Calculated properties

* perite (PbBiO₂Cl), on the r2SCAN structure: G0W0 from HSE06 calculated band gap Eg 3.77 eV; vs lab value: optical gap 2.45 eV (at an unstated temperature, by diffuse reflectance, on a powder)
* monticellite (CaMgSiO4) (Pnma): r2SCAN meta-GGA C66 52.3 GPa
* Ni₃Sn₄ (#12): DFT (PBEsol) isotropic modulus of rigidity 55.2 GPa, Young's modulus of a randomly oriented polycrystal 143 GPa, isotropic Poisson's ratio 0.294, C11 203 GPa, C12 76.1 GPa, C13 72.3 GPa; vs lab value: shear modulus 50 GPa (293 K, from Young's modulus and Poisson's ratio measured in compression), Young's modulus 118.4 GPa (polycrystal, ultrasonic pulse-echo), Poisson's ratio 0.33 (298 K)
* cubic VO: HSE06+D3 (remark: in its own antiferromagnetic order) net magnetic moment μ 0.00 μB per atom